DFT results

crystal, symmetry, experiment, theory, remark, result
W, -, "a = 3.16 Å (bcc, pyrolytic deposit)", SCAN, -, unit-cell parameter a 3.149 Å
wolframite NiO₄W, -, "a = 4.6, b = 5.666, c = 4.912 Å (powder X-ray diffraction, on the paper's own axes)", vdW-DF2, -, unit-cell parameter a 4.688 Å; cell length b 5.830 Å; lattice parameter c 5.050 Å; lattice parameter β 90.10 °
A15 Mo3Si, Pm-3n, a = 4.893 Å (Cr3Si type), rVV10, -, unit-cell parameter a 4.940 Å
delta-AsNaSe₂, -, "a = 5.83, b = 24.27, c = 11.82 Å (diffraction, on the paper's own axes)", HSE06, -, unit-cell parameter a 5.863 Å; cell length b 24.845 Å; lattice parameter c 12.106 Å
K3YF6, P21/c, "a = 6.338, b = 6.543 Å (single crystal, single-crystal X-ray diffraction, on the paper's own axes)", RPBE, -, unit-cell parameter a 6.564 Å; cell length b 6.785 Å; lattice parameter c 11.461 Å; lattice parameter β 124.50 °
NaSi3BO8, P-1, "a = 7.839, b = 12.373, c = 6.807 Å (triclinic feldspar, B ordered in T1o, single crystal, 300 K, C-1 setting, single-crystal X-ray diffraction, on the paper's own axes)", r²SCAN0, -, "unit-cell parameter a 6.784 Å; cell length b 7.165 Å; lattice parameter c 7.405 Å; unit cell angle ∠(b, c) 115.38 °; lattice parameter β 100.62 °; angle between the a and b axes 107.09 °"
Pb2V2O5(SeO3)2, P-1, -, HSEsol, -, "unit-cell parameter a 6.800 Å; cell length b 7.123 Å; lattice parameter c 9.764 Å; unit cell angle ∠(b, c) 96.88 °; lattice parameter β 93.47 °; angle between the a and b axes 95.82 °"
half-Heusler DyNiSb, -, a = 6.308 Å (diffraction), BLYP, -, unit-cell parameter a 6.468 Å
cubic Co₃O₄, Fd-3m, a = 8.083 Å (spinel), LDA, -, unit-cell parameter a 7.890 Å
hexagonal FeGe, P6/mmm, "a = 5.003 Å (hexagonal, X-ray diffraction)", PBE0, -, unit-cell parameter a 5.066 Å; lattice parameter c 4.213 Å
orthorhombic GeMnO₃, Pbca, "a = 5.437, b = 19.245, c = 9.228 Å (diffraction, on the paper's own axes)", optB88-vdW, -, unit-cell parameter a 5.494 Å; cell length b 19.441 Å; lattice parameter c 9.277 Å
NaCl-type NTh, -, a = 5.167 Å (X-ray diffraction), PBE0, -, unit-cell parameter a 5.145 Å
tetragonal AsFe₂, P4/nmm, "a = 3.634, c = 5.985 Å (Cu2Sb type)", LAK, -, unit-cell parameter a 3.890 Å; lattice parameter c 5.911 Å
tetragonal MnO₄Pb₂, P-42₁c, "a = 12.773, c = 5.142 Å (diffraction)", AM05, -, unit-cell parameter a 12.852 Å; lattice parameter c 5.132 Å
demicheleite-(Cl) (BiClS), -, "a = 7.751, b = 3.995, c = 9.992 Å (diffraction, on the paper's own axes)", B3LYP, it relaxed far from the starting structure, unit-cell parameter a 7.905 Å; cell length b 4.063 Å; lattice parameter c 12.760 Å
CuSCN, Pbca, "a = 6.662, b = 10.994, c = 7.224 Å (diffraction, on the paper's own axes)", PBEsol, -, unit-cell parameter a 6.510 Å; cell length b 10.923 Å; lattice parameter c 7.081 Å
magnesite (CMgO₃), R-3c, "a = 4.632, c = 15.01 Å (magnesite)", r²SCANh, -, unit-cell parameter a 4.623 Å; lattice parameter c 14.923 Å
orthorhombic GeN₂Zn, -, "a = 5.454, b = 6.441, c = 5.194 Å (diffraction, on the paper's own axes)", PBEsol, -, unit-cell parameter a 5.446 Å; cell length b 6.409 Å; lattice parameter c 5.187 Å
columbite-type MgNb₂O₆, -, "a = 14.188, b = 5.7, c = 5.033 Å (diffraction, on the paper's own axes)", revPBE, -, unit-cell parameter a 14.431 Å; cell length b 5.847 Å; lattice parameter c 5.095 Å
tetragonal CuLaOS, P4/nmm, "a = 3.996, c = 8.517 Å (powder, X-ray diffraction)", PBEsol, -, unit-cell parameter a 3.936 Å; lattice parameter c 8.387 Å
chalcopyrite As₂GeZn, -, "a = 5.67 Å (chalcopyrite, X-ray diffraction)", r²SCAN+D3, -, unit-cell parameter a 5.643 Å; lattice parameter c 11.138 Å
NdB4, P4/mbm, "a = 7.219, c = 4.102 Å (tetragonal)", B3LYP, -, unit-cell parameter a 7.255 Å; lattice parameter c 4.145 Å
GdNi, Cmcm, "a = 3.764, b = 10.329, c = 4.242 Å (diffraction, on the paper's own axes)", r²SCAN, -, unit-cell parameter a 3.793 Å; cell length b 10.389 Å; lattice parameter c 4.161 Å
Bi3(TeO6)(BO3), P63, "a = 8.751, c = 5.898 Å (293 K, diffraction)", HSE06, -, unit-cell parameter a 8.824 Å; lattice parameter c 5.904 Å
monoclinic Ag₂Te, -, "a = 8.162, b = 4.467, c = 8.973 Å (monoclinic beta phase, P21/c setting, on the paper's own axes)", revPBE, -, unit-cell parameter a 8.108 Å; cell length b 4.593 Å; lattice parameter c 9.215 Å; lattice parameter β 121.72 °
LiV3O8, P21/m, -, rev-vdW-DF2, -, unit-cell parameter a 6.678 Å; cell length b 3.559 Å; lattice parameter c 11.771 Å; lattice parameter β 104.49 °
anatase O₂Ti, I4₁/amd, "a = 3.784, c = 9.515 Å (anatase)", r²SCAN+D3, -, unit-cell parameter a 3.773 Å; lattice parameter c 9.531 Å
W5Si3-type Si₃V₅, -, "a = 9.428, c = 4.756 Å (tetragonal, W5Si3 type, high-temperature phase)", PBE0, -, unit-cell parameter a 9.291 Å; lattice parameter c 4.671 Å
orthorhombic LaTe₃, Cmcm, "a = 4.404, c = 4.421 Å (single crystal, synchrotron X-ray diffraction, on the paper's own axes)", r²SCAN, -, unit-cell parameter a 4.418 Å; cell length b 27.303 Å; lattice parameter c 4.420 Å
monoclinic CeClMoO₄, Pc, -, HSE06, -, unit-cell parameter a 9.596 Å; cell length b 5.874 Å; lattice parameter c 7.893 Å; lattice parameter β 90.06 °
monoclinic AsNb₂Rb₃Se₁₁, Cc, -, LDA, -, unit-cell parameter a 14.704 Å; cell length b 12.927 Å; lattice parameter c 9.727 Å; lattice parameter β 99.50 °
σ-Ta2Al, P42/mnm, "a = 9.828, c = 5.232 Å (Nb2Al type)", PBEsol, -, unit-cell parameter a 9.852 Å; lattice parameter c 5.162 Å